Formula & Symmetry & Theory & r2SCAN Eg w/o SOC [eV] & measured \\
\hline
TlAlO2 & R32 & r2SCAN & 2.98 & - \\
C9H16O4 & P-1 & r2SCAN & 4.31 & - \\
Ti2SnO6 & P-31m & r2SCAN & 2.40 & - \\
FrPbBi & Imm2 & r2SCAN & 0.55 & - \\
cubic magnesium fluorozirconate & - & r2SCAN & 7.59 & - \\
Tl2CaThSe4 & P2/m & r2SCAN & 1.68 & - \\
LiMgScBr6 & P-31c & r2SCAN & 3.32 & - \\
CdGaCl4 & P-1 & r2SCAN & 3.17 & - \\
TlSnS3 & P-1 & r2SCAN & 1.40 & - \\
difluorophenol & P2_12_12_1 & r2SCAN & 4.51 & - \\
AgInI2 & C2/m & r2SCAN & 1.93 & - \\
LiMnO4 & Cmcm & r2SCAN & 1.68 & - \\
Na3Ta3WN8 & R-3m & r2SCAN & 1.30 & - \\
Ca3SiO & Pm-3m & r2SCAN & 0.18 & Ca3SiO (Pnma): band gap 0.87 eV (powder, diffuse reflectance) \\
KInSe & Cmcm & r2SCAN & 0.28 & - \\
caesium hydroxide & P2_1/m & r2SCAN & 4.20 & - \\
Rb2K4Zn2O5 & C2/m & r2SCAN & 1.98 & - \\
NaAuI2 & R-3m & r2SCAN & 2.82 & - \\
RaPb3Br8 & Pm-3m & r2SCAN & 3.07 & - \\
RbLuO2 & R-3m & r2SCAN & 3.80 & - \\
HfZr3O8 & P1 & r2SCAN & 4.43 & - \\
CuInZrTe3 & P2_1/m & r2SCAN & 0.07 & - \\
C14H10FNOS & P-1 & r2SCAN & 2.66 & - \\
LaVO2(IO3)4·H2O & P2_1 & r2SCAN & 3.11 & - \\